ZrHfAl4C5 (space group #8), Si_C defect (site 5 of 5), 1 in 15
functional: LDA
DOS within ~0.4 eV of EF: 0.181 states/eV per atom

Na4Ta3SbO12 (space group P-1)
functional: GGA-PBE
computed bandgap: 2.68 eV

NiTiGeSi(100) surface (space group #31), 7.7 Å film
functional: LDA
remark: doubtful: it includes the strain energy of another functional's geometry
specific surface energy: 1.57 J m⁻²

La5Sb3 (space group #193), Ge_Sb defect, 1 in 12
functional: r²SCAN
ΔE_sub: 1.07 eV

Ga2SeS (space group #160), free-standing 2D crystal, 3 layers
functional: GGA-PBE
remark: doubtful
VBM depth below vacuum: 4.86 eV

ZrGe2Si3N8 (space group #6)
functional: r²SCAN
hole effective mass (harmonic mean over directions): 1.394 m_0

Hf3ZrO8 (space group Amm2), Ta substituting for Hf (site 1 of 2), 1 in 6
functional: PET-OMat-S+D3(BJ) (machine-learned potential)
ΔE_sub: 3.35 eV

ReMo3 (space group #223)
functional: rSCAN
DOS within ~0.4 eV of EF: 0.762 states/eV per atom

SnCdS2 (space group #123)
functional: GGA-PBE
DOS within ~0.2 eV of EF: 0.182 states/eV per atom

SnInCu2Au2(100) surface (space group #107), 8.0 Å film
functional: LDA
electron work function: 4.83 eV

GeBi2Te4 (space group #166), Ge_i^0 defect, 28-atom cell, from the pure elements
functional: SevenNet-0 (machine-learned potential)
remark: doubtful: it includes the strain energy of another functional's geometry
ΔEf: 0.56 eV

hexagonal diamond Si (space group P63/mmc), (11-20) surface, 3.8 Å film, hydrogen-capped
functional: GGA-PBEsol
film thickness t between the outermost non-hydrogen atom centers: 1.888 Å
minimum pair distance r_min (H atoms omitted): 2.339 Å

NbWMoSi6 (space group Fmm2), neutral Si vacancy (next to 1 Mo, 1 Nb, 5 Si and 3 W), 27-atom cell
functional: rev-vdW-DF2
DOS within ~0.4 eV of EF: 0.383 states/eV per atom

MnMg3Te4 (space group #115), Mg_i^0 defect, 32-atom cell, from the pure elements
functional: LDA
remark: doubtful: it includes the strain energy of another functional's geometry
ΔEf: 0.34 eV

orthorhombic ZrSrO3 (space group #62)
functional: r²SCAN
V/N: 13.9 Å3/atom
expt.: volume = 13.79 Å³/atom (diffraction)

TiHfO4 (space group #88)
functional: GGA-PBE
crystallographic density Dx: 7.441 g/cc
avg. NN distance rNN: 1.905 Å
lattice constant a: 4.972 Å
unit-cell parameter c: 10.48 Å
average distance from Hf to its 4 nearest neighbors: 2.138 Å
average distance from Ti to its 4 nearest neighbors: 1.859 Å
expt.: TiHfO4 (Pbcn): density = 7.21 g/cm³

MoSSe (space group P-3m1), sheet, 5 layers
functional: PBE+D3(BJ)
cleavage energy Ecl: 0.56 J m⁻²

1T-SnSe2, free-standing 2D crystal, 4 layers
functional: RPBE
VBM depth below vacuum: 5.78 eV

GaIn3O6 (space group #146), Zn_In defect (site 3 of 3), 1 in 12
functional: LDA
remark: doubtful: it includes the strain energy of another functional's geometry
ΔE_sub: 2.35 eV

Cu, H_i^0 defect, 27-atom cell, from the pure elements
functional: PET-OMAD-S (machine-learned potential)
ΔEf: 0.24 eV

CaFCl (space group P63/mmc)
functional: r²SCAN
lattice constant a: 3.893 Å
unit-cell parameter c: 8.260 Å
crystallographic density Dx: 2.897 g/cc
avg. NN distance rNN: 2.516 Å
shortest interatomic distance d_min: 2.247 Å

SrBaS2O6 (space group #6), Bi_S defect (site 2 of 2), 25% Bi
functional: HSE
remark: doubtful
total spin moment per cell: 0.000 μB
largest single-site spin moment (m_max): 0.000 μB

molybdomenite (PbSeO3), Au_Pb defect, 1 in 6
functional: PBE0
remark: doubtful
computed widest gap in the density of states around EF: 2.337 eV
expt.: undoped PbSeO3 (P21/m): band gap = 3.17 eV

Lu2LaCs3S6 (space group #12)
functional: GGA-PBEsol
bulk elastic modulus: 45 GPa